First-principles data

When ordered Zr0.25Ti0.75O2 (P-4m2) (no spin) is calculated with DFT (r2SCAN), the volume is 12.1 Å³ per atom.
We ran r2SCAN+rVV10 on iron aluminum germanide (Fe2AlGe2) (P3m1) and found that its volume is 14.2 Å³ per atom.
When Ag2ZnSiO4 (P21/c) is calculated with DFT (r2SCAN), the volume is 12.9 Å³ per atom. Measurements on Ag2ZnSiO4 (Pc) find a volume of 12.98 Å³/atom (diffraction).
When magnesium hafnium nitride (MgHf5N6) (C2/m) is calculated with DFT (r2SCAN), the volume is 11.4 Å³ per atom.